Relaxed structures from a DFT study of Ru on Ti's site in BaTiO3 (P4mm)

They can include metastable forms and reference structures, such as a clean host or a free molecule. Learned potentials proposed many of the starting structures, and made any amorphous part.

A periodic cell (Ba26O78RuTi25, charge -1, atomic moments summing to 1 μB), relaxed in r2SCAN with forces of up to 0.13 eV/Å left:
130
Lattice="11.9159 3.972 0 0 11.9159 -4.1134 3.972 0 12.3402" pbc="T T T"
Ti 1.981 9.939 -2.161
Ti 5.952 9.93 -2.158
Ti 9.928 9.926 -2.158
Ti 9.923 13.905 -2.161
O 1.986 7.946 -2.016
O 5.959 7.944 -2.006
O 3.98 9.928 -2.007
O 7.947 9.929 -2.005
O 11.912 9.931 -2.006
O 1.985 11.871 -2.035
O 5.965 11.913 -2.002
O 9.928 11.915 -2.005
O 7.954 13.901 -2.008
O 11.915 13.901 -2.007
O 1.984 1.986 -0.043
Ba 3.953 3.952 -0.017
Ba 7.939 3.972 -0.031
Ba 3.97 7.946 -0.031
Ba 7.938 7.945 -0.03
Ba 11.934 7.925 -0.017
Ba 3.973 11.916 -0.024
Ba 7.941 11.921 -0.025
Ba 11.915 11.92 -0.031
O 5.982 1.983 0.096
O 1.984 5.982 0.095
O 5.954 5.96 0.11
O 9.903 5.961 0.094
O 1.988 9.931 0.111
O 5.957 9.935 0.116
O 9.927 9.932 0.114
O 9.931 13.906 0.115
Ti 5.945 1.984 1.953
Ti 1.983 5.948 1.952
Ti 5.954 5.956 1.952
Ti 9.933 5.956 1.952
Ti 1.984 9.929 1.956
Ti 5.953 9.929 1.962
Ti 9.927 9.928 1.954
Ti 9.925 13.9 1.96
Ru 1.983 1.987 2.078
O 4.019 1.985 2.082
O 1.984 4.022 2.081
O 5.961 3.974 2.11
O 9.922 3.972 2.11
O 3.971 5.965 2.109
O 7.931 5.961 2.104
O 11.863 5.961 2.081
O 5.955 7.948 2.107
O 1.986 7.957 2.105
O 9.92 7.951 2.11
O 3.973 9.936 2.108
O 7.942 9.935 2.109
O 11.91 9.938 2.107
O 5.958 11.917 2.113
O 9.93 11.921 2.109
O 11.919 13.908 2.105
Ba 3.974 3.968 4.089
Ba 7.936 3.968 4.09
Ba 11.913 3.97 4.086
Ba 3.969 7.946 4.085
Ba 7.936 7.944 4.086
Ba 11.91 7.944 4.086
Ba 3.984 11.927 4.095
Ba 7.931 11.927 4.096
Ba 11.915 11.919 4.085
O 1.983 1.987 4.219
O 5.963 1.984 4.241
O 5.952 5.954 4.228
O 9.919 5.958 4.227
O 5.957 9.918 4.222
O 9.931 9.928 4.229
O 13.9 9.934 4.227
O 9.943 13.901 4.22
O 13.905 13.906 4.226
Ti 5.951 1.984 6.096
Ti 5.951 5.96 6.076
Ti 9.923 5.955 6.072
Ti 13.898 5.956 6.078
Ti 5.95 9.933 6.077
Ti 9.922 9.932 6.072
Ti 13.897 9.925 6.071
Ti 9.923 13.9 6.072
Ti 13.898 13.906 6.071
O 3.971 1.987 6.218
O 7.951 1.987 6.225
O 5.956 3.972 6.223
O 9.931 3.975 6.222
O 13.902 3.977 6.217
O 3.969 5.954 6.219
O 7.942 5.956 6.22
O 11.913 5.959 6.212
O 5.955 7.934 6.214
O 9.93 7.943 6.223
O 13.9 7.946 6.216
O 3.972 9.928 6.221
O 7.949 9.926 6.22
O 11.918 9.927 6.221
O 5.958 11.889 6.203
O 9.936 11.912 6.222
O 13.903 11.916 6.221
O 11.928 13.901 6.215
Ba 3.985 3.962 8.208
Ba 7.927 3.961 8.209
Ba 11.911 3.97 8.199
Ba 3.966 7.942 8.2
Ba 7.938 7.942 8.198
Ba 11.911 7.942 8.2
Ba 7.922 11.936 8.21
Ba 11.917 11.915 8.198
O 5.955 5.967 8.332
O 9.926 5.957 8.338
O 13.888 5.959 8.323
O 5.957 9.91 8.318
O 9.931 9.93 8.34
O 13.899 9.925 8.34
O 13.902 13.904 8.338
O 5.957 1.984 8.361
Ti 5.952 5.959 10.185
Ti 9.923 5.954 10.183
Ti 13.9 5.957 10.185
O 3.944 1.987 10.312
Ti 5.953 1.985 10.289
O 7.973 1.984 10.315
O 5.957 3.995 10.317
O 9.932 3.973 10.333
O 13.9 3.973 10.331
O 7.947 5.96 10.333
O 11.908 5.959 10.325
O 13.897 7.945 10.333
Ba 3.987 0.021 12.324

A periodic cell (Ba26O78RuTi25, charge +1, atomic moments summing to 2.8 μB), relaxed in r2SCAN with forces of up to 0.10 eV/Å left:
130
Lattice="11.9159 3.972 0 0 11.9159 -4.1134 3.972 0 12.3402" pbc="T T T"
Ti 5.955 9.928 -2.154
Ti 9.925 9.922 -2.157
Ti 9.948 13.9 -2.154
Ti 1.989 9.877 -2.147
O 5.955 7.946 -2.001
O 1.983 7.957 -2.001
O 3.966 9.934 -1.997
O 7.944 9.93 -2.004
O 11.919 9.93 -1.998
O 1.984 11.937 -1.985
O 5.954 11.922 -1.995
O 9.927 11.92 -2.003
O 7.933 13.904 -2.005
O 11.916 13.906 -1.999
Ba 3.963 3.963 -0.011
Ba 7.939 3.974 -0.033
Ba 3.976 7.943 -0.025
Ba 7.938 7.943 -0.03
Ba 11.913 7.934 -0.01
Ba 3.981 11.908 -0.016
Ba 7.944 11.908 -0.023
Ba 11.902 11.912 -0.024
O 5.954 1.988 0.129
O 1.983 5.958 0.128
O 5.955 5.956 0.126
O 9.93 5.957 0.125
O 1.984 9.929 0.119
O 5.956 9.927 0.124
O 9.929 9.923 0.123
O 9.924 13.899 0.12
O 1.982 1.987 0.18
Ti 6.005 1.984 1.968
Ti 1.969 6.003 1.968
Ti 5.928 5.957 1.963
Ti 9.875 5.955 1.966
Ti 1.98 9.947 1.956
Ti 5.955 9.926 1.963
Ti 9.921 9.923 1.962
Ti 9.922 13.896 1.96
Ru 1.982 1.985 2.078
O 3.951 1.989 2.125
O 1.985 3.953 2.127
O 5.957 3.973 2.119
O 9.929 3.973 2.118
O 3.971 5.955 2.116
O 7.957 5.957 2.11
O 11.937 5.957 2.126
O 1.984 7.932 2.111
O 5.958 7.939 2.118
O 9.932 7.938 2.119
O 3.967 9.926 2.112
O 7.945 9.926 2.114
O 11.92 9.926 2.116
O 5.952 11.914 2.115
O 9.928 11.913 2.113
O 11.92 13.899 2.111
Ba 3.979 3.979 4.102
Ba 7.94 3.971 4.098
Ba 11.899 3.965 4.101
Ba 3.971 7.949 4.098
Ba 7.939 7.947 4.097
Ba 11.898 7.952 4.102
Ba 3.968 11.908 4.091
Ba 7.943 11.907 4.091
Ba 11.904 11.918 4.095
O 1.983 1.985 4.184
O 5.956 1.984 4.229
O 5.959 5.959 4.234
O 9.927 5.957 4.232
O 5.954 9.931 4.241
O 9.925 9.93 4.239
O 13.899 9.929 4.228
O 9.923 13.9 4.237
O 13.899 13.903 4.23
Ti 5.957 1.981 6.066
Ti 5.948 5.959 6.074
Ti 9.916 5.958 6.073
Ti 13.895 5.965 6.099
Ti 5.949 9.929 6.081
Ti 9.917 9.933 6.079
Ti 13.89 9.937 6.068
Ti 9.921 13.899 6.076
Ti 13.896 13.908 6.071
O 3.961 1.983 6.213
O 7.941 1.982 6.225
O 5.954 3.969 6.228
O 9.931 3.97 6.227
O 13.901 3.975 6.214
O 3.971 5.954 6.224
O 7.947 5.956 6.227
O 11.928 5.955 6.215
O 5.957 7.944 6.233
O 9.93 7.943 6.23
O 13.901 7.933 6.214
O 3.97 9.934 6.231
O 7.941 9.933 6.234
O 11.917 9.928 6.225
O 5.955 11.925 6.236
O 9.924 11.919 6.233
O 13.9 11.915 6.223
O 11.914 13.904 6.225
Ba 3.967 3.975 8.2
Ba 7.945 3.971 8.201
Ba 11.906 3.969 8.202
Ba 3.965 7.938 8.199
Ba 7.946 7.94 8.201
Ba 11.907 7.945 8.2
Ba 7.936 11.923 8.219
Ba 11.914 11.913 8.197
O 5.953 1.984 8.338
O 9.929 5.957 8.345
O 13.902 5.956 8.318
O 9.925 9.933 8.349
O 13.9 9.925 8.344
O 13.9 13.907 8.349
O 5.957 5.955 8.352
O 5.955 9.932 8.355
Ti 5.954 1.975 10.158
Ti 5.953 5.926 10.188
Ti 9.921 5.953 10.185
Ti 13.896 5.956 10.178
O 3.974 1.987 10.336
O 7.933 1.988 10.344
O 5.955 3.968 10.346
O 9.924 3.974 10.344
O 13.903 3.978 10.334
O 7.939 5.959 10.343
O 11.922 5.958 10.33
O 13.904 7.94 10.334
Ba 3.974 0.009 12.329

A periodic cell (Ba12O36RuTi11, charge +4), relaxed in HSE06 with forces of up to 0.12 eV/Å left:
60
Lattice="-3.972 -7.944 -4.1134 3.972 -7.944 4.1134 -7.944 3.972 4.1134" pbc="T T T"
Ti -6.112 -5.962 -2.185
O -1.977 -11.891 -2.034
O -3.934 -9.911 -2.025
O -5.911 -7.939 -2.01
O -1.987 -7.802 -2.024
O -7.917 -5.964 -2.034
Ru -1.99 -5.96 -2.029
O -3.819 -5.948 -2.013
O -1.975 -4.112 -2.012
O -1.987 -5.969 -0.187
Ba -7.924 -3.973 -0.055
Ba -3.989 -7.951 0.024
Ba -0.023 -7.96 -0.009
Ba -3.98 -3.965 0.017
Ba -0.012 -3.993 0.002
O -1.97 -13.891 0.137
O -5.954 -9.935 0.1
O -1.983 -9.924 0.127
O -9.931 -5.958 0.092
O -5.948 -5.95 0.142
O -1.946 -1.994 0.114
O -5.969 -1.978 0.164
Ti -2.054 -9.958 1.931
Ti -6.016 -9.929 1.867
Ti -9.909 -6.1 1.925
Ti -5.979 -5.957 1.931
Ti -5.806 -1.992 1.947
Ti -1.894 -1.975 1.912
O -5.956 -11.941 2.105
O -1.951 -11.918 2.119
O -7.918 -9.929 2.103
O -3.95 -9.932 2.109
O 0.06 -9.945 2.119
O -5.955 -7.947 2.111
O -1.965 -7.905 2.088
O 1.999 -7.949 2.099
O 0.025 -5.954 2.082
O -7.974 -5.934 2.098
O -3.932 -5.949 2.084
O -5.976 -3.953 2.124
O -1.957 -3.991 2.072
O -8.094 -1.987 2.105
O -3.975 -1.984 2.079
O -5.975 0.014 2.114
Ti -2.025 -5.966 2.279
Ba -3.982 -7.961 4.074
Ba -0.009 -7.954 4.089
Ba -7.962 -7.928 4.068
O -2.004 -5.962 4.137
Ba -3.993 -3.959 4.076
Ba -0.013 -3.963 4.097
Ba -3.954 -0.007 4.056
O -5.973 -1.98 4.246
O -5.952 -5.968 4.279
O -5.958 -9.932 4.38
Ti -6.006 -2.001 6.035
Ti -6.038 -5.832 6.065
O -3.932 -5.977 6.221
Ti -2.106 -5.964 6.173
Ba -3.991 -3.955 8.184

A periodic cell (Ba12O36RuTi11, charge +3, net moment 1 μB), relaxed in HSE06 with forces of up to 0.18 eV/Å left:
60
Lattice="-3.972 -7.944 -4.1134 3.972 -7.944 4.1134 -7.944 3.972 4.1134" pbc="T T T"
Ti -6.109 -5.962 -2.172
O -1.976 -11.881 -2.033
O -3.94 -9.914 -2.021
O -5.912 -7.928 -1.995
O -1.985 -7.86 -2.02
O -7.915 -5.966 -2.036
Ru -1.99 -5.964 -2.023
O -3.805 -5.948 -2.001
O -1.973 -4.047 -2.009
O -1.984 -5.964 -0.117
Ba -0.041 -7.956 -0.014
Ba -3.97 -7.944 0.012
Ba -7.947 -3.962 -0.04
Ba -3.958 -3.977 -0.001
Ba -0.028 -3.995 -0.01
O -1.966 -13.894 0.147
O -5.953 -9.932 0.122
O -1.985 -9.936 0.145
O -9.928 -5.969 0.071
O -5.949 -5.945 0.137
O -1.952 -1.978 0.135
O -5.967 -1.98 0.163
Ti -2.049 -9.966 1.94
Ti -6.008 -9.923 1.894
Ti -9.915 -6.066 1.902
Ti -5.987 -5.956 1.926
Ti -5.811 -1.994 1.947
Ti -1.898 -1.981 1.924
O -5.95 -11.951 2.09
O -1.949 -11.923 2.129
O -7.915 -9.929 2.102
O -3.948 -9.935 2.116
O 0.056 -9.937 2.117
O 2.004 -7.952 2.101
O -5.952 -7.938 2.107
O -1.971 -7.909 2.096
O 0.029 -5.953 2.083
O -7.967 -5.94 2.092
O -3.937 -5.945 2.084
O -1.962 -3.973 2.086
O -5.98 -3.947 2.125
O -8.106 -1.986 2.111
O -3.98 -1.981 2.086
O -5.975 0.007 2.105
Ti -2.033 -5.979 2.224
Ba -3.999 -7.967 4.087
Ba -0.007 -7.952 4.076
Ba -7.952 -7.942 4.075
O -1.999 -5.964 4.114
Ba -3.989 -3.963 4.081
Ba -0.012 -3.966 4.087
Ba -3.958 -0.007 4.065
O -5.973 -1.981 4.248
O -5.958 -9.934 4.345
O -5.955 -5.952 4.258
Ti -6.04 -5.877 6.045
Ti -6.004 -2.007 6.039
Ti -2.103 -5.963 6.137
O -3.926 -5.971 6.206
Ba -3.973 -3.949 8.192

A periodic cell (Ba12O36RuTi11, charge +2, net moment 2 μB), relaxed in HSE06 with forces of up to 0.17 eV/Å left:
60
Lattice="-3.972 -7.944 -4.1134 3.972 -7.944 4.1134 -7.944 3.972 4.1134" pbc="T T T"
Ti -6.09 -5.966 -2.178
Ru -1.985 -5.958 -2.054
O -1.976 -11.897 -2.01
O -3.959 -9.913 -2.003
O -5.93 -7.929 -1.998
O -1.979 -7.838 -1.977
O -7.916 -5.961 -2.019
O -3.846 -5.954 -1.981
O -1.97 -4.073 -1.983
Ba -3.998 -7.957 -0.013
Ba -7.954 -3.957 -0.04
Ba -3.986 -3.96 -0.024
O -1.977 -13.9 0.143
O -5.967 -9.932 0.124
O -1.982 -9.933 0.133
O -1.981 -5.955 0.093
O -5.961 -5.949 0.136
O -5.966 -1.981 0.146
O -1.962 -1.979 0.126
O -9.92 -5.951 0.16
Ti -2.038 -9.958 1.928
Ti -6 -9.94 1.899
Ti -9.914 -6.063 1.946
Ti -5.979 -5.963 1.926
Ti -2.018 -5.977 1.936
Ti -5.848 -1.985 1.934
Ti -1.924 -1.989 1.916
O -5.958 -11.919 2.107
O -1.958 -11.92 2.117
O -7.931 -9.929 2.105
O -3.952 -9.933 2.099
O 0.052 -9.944 2.112
O 2.002 -7.955 2.101
O -5.957 -7.94 2.106
O -1.97 -7.925 2.095
O -3.949 -5.952 2.087
O 0.03 -5.956 2.095
O -7.954 -5.946 2.118
O -5.976 -3.956 2.119
O -1.97 -3.958 2.092
O -8.049 -1.989 2.13
O -3.992 -1.98 2.085
O -5.976 -0.008 2.118
Ba -3.971 -3.977 4.041
Ba -7.932 -11.895 4.086
Ba -7.937 -7.959 4.091
Ba -3.984 -7.956 4.056
Ba -0.023 -7.938 4.058
Ba -7.951 -3.987 4.082
Ba -0.029 -3.985 4.07
Ba -7.939 0.003 4.081
Ba -3.965 -0.004 4.056
O -2.002 -5.962 4.232
O -5.95 -9.93 4.312
O -5.946 -5.963 4.267
O -5.96 -1.984 4.257
Ti -2.077 -5.961 6.033
Ti -5.981 -1.993 6.043
Ti -6.003 -5.861 6.055
O -3.956 -5.971 6.227

A periodic cell (Ba12O36RuTi11, charge +1, net moment 3 μB), relaxed in HSE06 with forces of up to 0.21 eV/Å left:
60
Lattice="-3.972 -7.944 -4.1134 3.972 -7.944 4.1134 -7.944 3.972 4.1134" pbc="T T T"
Ti -6.044 -5.967 -2.175
O -1.97 -11.899 -1.996
O -3.96 -9.929 -2.008
O -5.952 -7.944 -2.004
O -1.973 -7.916 -1.976
O -7.909 -5.954 -2.018
O -3.918 -5.959 -1.983
Ru -1.986 -5.959 -2.049
O -1.97 -3.996 -1.979
Ba -3.992 -7.95 -0.039
Ba -7.969 -3.961 -0.029
Ba -3.989 -3.973 -0.041
O -1.979 -13.899 0.142
O -5.965 -9.931 0.118
O -1.985 -9.934 0.138
O -5.964 -5.958 0.14
O -1.98 -5.957 0.076
O -5.962 -1.981 0.14
O -1.974 -1.979 0.128
O -9.92 -5.954 0.152
Ti -2.032 -9.956 1.93
Ti -5.998 -9.942 1.896
Ti -9.941 -6.014 1.941
Ti -6.002 -5.972 1.932
Ti -2.029 -5.979 1.942
Ti -5.916 -1.997 1.931
Ti -1.969 -1.991 1.917
O -5.943 -11.906 2.106
O -1.974 -11.908 2.115
O -7.92 -9.928 2.114
O -3.955 -9.926 2.102
O 0.033 -9.927 2.11
O 2.006 -7.952 2.115
O -5.946 -7.943 2.111
O -1.974 -7.92 2.096
O -7.929 -5.958 2.117
O -3.935 -5.956 2.087
O 0.029 -5.954 2.097
O -5.952 -3.963 2.11
O -1.98 -3.969 2.09
O -7.959 -1.984 2.128
O -3.982 -1.983 2.089
O -5.949 0.015 2.106
Ba -7.926 -11.897 4.092
Ba -7.931 -7.961 4.097
Ba -3.995 -7.957 4.078
Ba -0.021 -7.938 4.056
Ba -7.943 -3.979 4.081
Ba -3.985 -3.977 4.056
Ba -0.022 -3.983 4.058
Ba -7.936 0 4.077
Ba -3.987 0 4.061
O -1.991 -5.953 4.225
O -5.947 -9.93 4.323
O -5.947 -5.958 4.26
O -5.947 -1.982 4.256
Ti -2.056 -5.967 6.034
Ti -5.989 -1.993 6.043
Ti -6.005 -5.911 6.052
O -3.94 -5.954 6.222

A periodic cell (Ba12O36RuTi11, net moment 2 μB), relaxed in HSE06 with forces of up to 0.15 eV/Å left:
60
Lattice="-3.972 -7.944 -4.1134 3.972 -7.944 4.1134 -7.944 3.972 4.1134" pbc="T T T"
Ti -6.03 -5.96 -2.159
O -1.98 -11.924 -1.999
O -3.97 -9.944 -2.006
O -1.981 -8.008 -2.028
O -5.943 -7.941 -1.982
O -7.913 -5.962 -2.007
O -3.914 -5.961 -1.991
Ru -1.987 -5.959 -2.044
Ba -3.986 -7.961 -0.029
Ba -3.977 -3.967 -0.038
Ba -7.98 -3.946 -0.023
O -1.98 -9.94 0.139
O -9.927 -5.986 0.121
O -1.985 -5.956 0.106
O -5.95 -5.948 0.134
O -5.953 -1.98 0.141
O -1.981 -1.974 0.145
O -1.983 -13.902 0.158
O -5.954 -9.932 0.166
Ti -2.006 -9.944 1.934
Ti -9.941 -5.959 1.928
Ti -5.988 -5.968 1.938
Ti -2.015 -5.974 1.944
Ti -5.925 -1.993 1.938
Ti -1.974 -1.989 1.937
Ti -5.977 -9.939 1.981
O -5.943 -11.936 2.1
O -1.966 -11.915 2.126
O 1.993 -11.852 2.083
O -7.936 -9.931 2.103
O -3.948 -9.934 2.107
O 0.013 -9.914 2.106
O -5.941 -7.925 2.102
O -1.983 -7.934 2.102
O 1.993 -7.93 2.113
O -7.923 -5.971 2.103
O -3.944 -5.951 2.098
O 0.001 -5.955 2.099
O -5.956 -3.954 2.11
O -1.987 -3.96 2.107
O -7.967 -1.983 2.111
O -3.98 -1.978 2.106
O -5.958 0.003 2.108
Ba -7.925 -11.884 4.086
Ba -7.927 -7.976 4.084
Ba -4.008 -7.972 4.082
Ba -0.005 -7.94 4.061
Ba -7.95 -3.982 4.07
Ba -3.974 -3.967 4.074
Ba -0.014 -3.972 4.069
Ba -7.949 0.006 4.071
Ba -3.976 -0.008 4.081
O -5.953 -9.932 4.195
O -1.985 -5.964 4.229
O -5.955 -5.929 4.232
O -5.965 -1.983 4.243
Ti -5.987 -5.961 6.039
Ti -2.041 -5.964 6.043
Ti -5.978 -1.988 6.045
O -3.949 -5.944 6.214

A periodic cell (Ba12O36RuTi11, charge -1, net moment 1 μB), relaxed in HSE06 with forces of up to 0.18 eV/Å left:
60
Lattice="-3.972 -7.944 -4.1134 3.972 -7.944 4.1134 -7.944 3.972 4.1134" pbc="T T T"
Ti -5.949 -5.956 -2.175
O -1.987 -11.926 -2.002
O -3.956 -9.94 -2.004
O -1.987 -8.007 -2.039
O -5.962 -7.934 -1.991
O -7.958 -5.957 -2.006
O -4.034 -5.954 -2.029
Ru -1.99 -5.96 -2.049
Ba -3.996 -7.965 -0.034
Ba -3.975 -3.962 -0.045
Ba -7.978 -3.949 -0.029
O -2.013 -13.897 0.128
O -5.955 -9.928 0.116
O -1.971 -9.934 0.131
O -9.931 -5.984 0.114
O -1.996 -5.958 0.105
O -5.966 -5.939 0.134
O -5.932 -1.981 0.106
O -1.982 -1.978 0.159
Ti -1.992 -9.933 1.939
Ti -9.947 -5.954 1.934
Ti -5.967 -5.957 1.941
Ti -1.997 -5.967 1.924
Ti -5.983 -1.987 1.924
Ti -2.014 -1.989 1.989
O -5.957 -11.933 2.085
O -1.989 -11.906 2.115
O 1.987 -11.852 2.076
O -7.962 -9.929 2.086
Ti -5.963 -9.932 2.062
O -3.949 -9.925 2.081
O 0.011 -9.918 2.101
O -5.951 -7.919 2.089
O -1.985 -7.939 2.098
O 1.986 -7.93 2.113
O -7.93 -5.962 2.107
O -3.964 -5.956 2.099
O -0.016 -5.959 2.091
O -5.946 -3.957 2.106
O -1.987 -3.982 2.105
O -7.885 -1.984 2.064
O -3.959 -1.986 2.108
O -5.951 -0.007 2.104
O -5.957 -9.928 4.034
Ba -7.93 -11.894 4.092
Ba -7.922 -7.968 4.087
Ba -4.001 -7.963 4.083
Ba 0.008 -7.945 4.071
Ba -7.947 -3.977 4.058
Ba -3.959 -3.957 4.086
Ba -0.017 -3.956 4.081
Ba -7.956 0.016 4.065
Ba -3.961 -0.012 4.087
O -1.987 -5.97 4.233
O -5.954 -5.928 4.228
O -5.97 -1.982 4.244
Ti -5.956 -5.959 6.049
Ti -1.976 -5.962 6.047
Ti -5.964 -1.982 6.048
O -3.969 -5.951 6.22

A periodic cell (Ba12O36RuTi11, charge -2), relaxed in HSE06 with forces of up to 0.11 eV/Å left:
60
Lattice="-3.972 -7.944 -4.1134 3.972 -7.944 4.1134 -7.944 3.972 4.1134" pbc="T T T"
Ti -5.921 -5.955 -2.158
O -1.989 -11.95 -1.99
O -3.976 -9.962 -1.998
O -1.988 -8.062 -2.024
O -5.977 -7.954 -1.99
O -7.977 -5.95 -1.989
O -4.088 -5.955 -2.012
Ru -1.988 -5.959 -2.036
Ba -3.968 -3.972 -0.051
Ba -3.99 -7.962 -0.041
Ba -7.984 -3.946 -0.016
O -2.02 -13.899 0.134
O -1.971 -9.942 0.131
O -9.936 -5.995 0.122
O -1.996 -5.962 0.116
O -5.972 -5.942 0.132
O -5.923 -1.984 0.104
O -1.981 -1.974 0.148
O -5.95 -9.93 0.15
Ti -1.986 -9.939 1.948
Ti -5.972 -5.958 1.948
Ti -1.999 -5.968 1.93
Ti -6.003 -1.991 1.936
Ti -9.947 -5.93 1.952
Ti -2.012 -1.984 1.972
O -5.949 -11.933 2.095
O -2.007 -11.893 2.121
O 1.989 -11.798 2.09
O -7.961 -9.928 2.095
Ti -5.957 -9.935 2.074
O -3.942 -9.917 2.09
O -0.007 -9.9 2.1
O -5.94 -7.914 2.095
O -1.992 -7.937 2.104
O 1.985 -7.91 2.125
O -7.917 -5.982 2.116
O -3.962 -5.964 2.105
O -0.017 -5.962 2.093
O -5.925 -3.976 2.104
O -1.99 -3.985 2.106
O -7.832 -1.989 2.077
O -3.937 -1.999 2.115
O -5.935 0.003 2.105
O -5.954 -9.93 4.033
Ba -7.921 -11.885 4.097
Ba -7.914 -7.979 4.093
Ba -4.004 -7.97 4.096
Ba 0.005 -7.94 4.074
Ba -7.95 -3.972 4.058
Ba -3.953 -3.96 4.091
Ba -0.016 -3.963 4.081
Ba -7.954 0.006 4.062
Ba -3.962 -0.015 4.089
O -1.987 -5.972 4.237
O -5.954 -5.92 4.227
O -5.963 -1.986 4.237
Ti -5.949 -5.984 6.06
Ti -1.968 -5.966 6.059
Ti -5.96 -1.983 6.055
O -3.958 -5.932 6.229

A periodic cell (Ba12O36RuTi11, charge +4), relaxed in DD-RSH-CAM with forces of up to 0.20 eV/Å left:
60
Lattice="-3.972 -7.944 -4.1134 3.972 -7.944 4.1134 -7.944 3.972 4.1134" pbc="T T T"
Ti -6.121 -5.958 -2.18
O -1.976 -11.894 -2.038
O -3.938 -9.914 -2.029
O -5.913 -7.935 -2.015
O -1.986 -7.796 -2.03
O -7.915 -5.965 -2.032
Ru -1.992 -5.961 -2.036
O -3.807 -5.946 -2.011
O -1.973 -4.121 -2.015
O -1.99 -5.974 -0.211
Ba -7.924 -3.97 -0.055
Ba -0.029 -7.959 -0.011
Ba -3.989 -7.944 0.022
Ba -3.979 -3.972 0.014
Ba -0.02 -3.998 -0.002
O -5.949 -9.934 0.098
O -1.982 -9.928 0.136
O -9.931 -5.962 0.086
O -1.946 -1.99 0.129
O -1.969 -13.89 0.154
O -5.952 -5.951 0.158
O -5.967 -1.981 0.172
Ti -2.049 -9.96 1.928
Ti -6.015 -9.929 1.853
Ti -9.916 -6.112 1.905
Ti -5.987 -5.958 1.935
Ti -5.798 -1.994 1.946
Ti -1.894 -1.974 1.918
O -5.955 -11.939 2.1
O -1.955 -11.916 2.119
O -7.907 -9.929 2.098
O -3.942 -9.931 2.105
O 0.071 -9.941 2.123
O -5.954 -7.949 2.109
O -1.969 -7.899 2.092
O 2 -7.94 2.101
O -3.929 -5.95 2.092
O 0.031 -5.954 2.085
O -7.981 -5.941 2.094
O -5.976 -3.954 2.122
O -1.958 -3.993 2.075
O -8.108 -1.986 2.103
O -3.978 -1.985 2.076
O -5.974 0.013 2.112
Ti -2.029 -5.968 2.285
Ba -3.986 -7.964 4.077
Ba -0.014 -7.953 4.087
Ba -7.959 -7.929 4.073
O -2.007 -5.961 4.135
Ba -3.997 -3.955 4.075
Ba -0.013 -3.965 4.096
Ba -3.949 -0.014 4.051
O -5.954 -5.965 4.295
O -5.975 -1.981 4.254
O -5.958 -9.933 4.389
Ti -6.008 -1.998 6.035
Ti -6.034 -5.815 6.07
O -3.923 -5.973 6.222
Ti -2.103 -5.965 6.153
Ba -3.988 -3.95 8.185

A periodic cell (Ba12O36RuTi11, charge +4), relaxed in DD-RSH-CAM with forces of up to 0.13 eV/Å left:
60
Lattice="-3.972 -7.944 -4.1134 3.972 -7.944 4.1134 -7.944 3.972 4.1134" pbc="T T T"
Ti -6.091 -5.967 -2.202
O -1.976 -11.908 -2.044
O -3.915 -9.891 -2.049
O -5.913 -7.956 -2.033
O -1.991 -7.928 -2.026
O -7.889 -5.965 -2.042
O -3.83 -5.954 -2.018
Ru -1.99 -5.96 -2.032
O -1.98 -4.016 -2.014
O -1.998 -5.981 -0.188
Ba -7.908 -3.973 -0.089
Ba -0.016 -7.951 0.026
Ba -4.01 -3.981 0.032
O -1.974 -13.889 0.129
O -5.945 -9.932 0.11
Ba -4.007 -7.952 0.053
O -9.919 -5.991 0.061
O -1.951 -2.007 0.09
O -1.981 -9.934 0.15
O -5.952 -5.955 0.166
O -5.963 -1.993 0.174
Ti -2.049 -9.973 1.931
Ti -6.027 -9.935 1.875
Ti -9.911 -6.132 1.883
Ti -5.986 -5.957 1.934
Ti -5.814 -1.996 1.948
Ti -1.897 -1.984 1.897
Ti 1.882 -9.755 2.003
O -5.941 -11.933 2.097
O -1.948 -11.919 2.115
O -7.895 -9.929 2.095
O -3.929 -9.923 2.109
O 0.051 -9.9 2.147
O -5.955 -7.927 2.113
O -1.973 -7.871 2.094
O 1.999 -7.922 2.105
O -8.008 -5.905 2.091
O -3.937 -5.935 2.098
O 0.039 -5.944 2.082
O -5.972 -3.967 2.136
O -1.949 -3.963 2.065
O -8.088 -1.988 2.1
O -3.976 -1.988 2.071
O -5.967 0.012 2.099
Ti -2.045 -5.972 2.285
Ba -3.934 -0.022 4.036
Ba -3.961 -7.973 4.065
Ba -7.98 -7.933 4.054
Ba -0.033 -7.936 4.111
O -2.005 -5.95 4.132
Ba -3.992 -3.952 4.078
Ba -0.027 -3.958 4.097
Ba -7.943 -0.041 4.112
O -5.967 -1.977 4.248
O -5.956 -6.013 4.343
O -5.952 -9.958 4.375
Ti -6.028 -1.988 6.035
O -3.909 -5.955 6.226
Ti -2.108 -5.968 6.185
Ba -3.995 -3.941 8.158
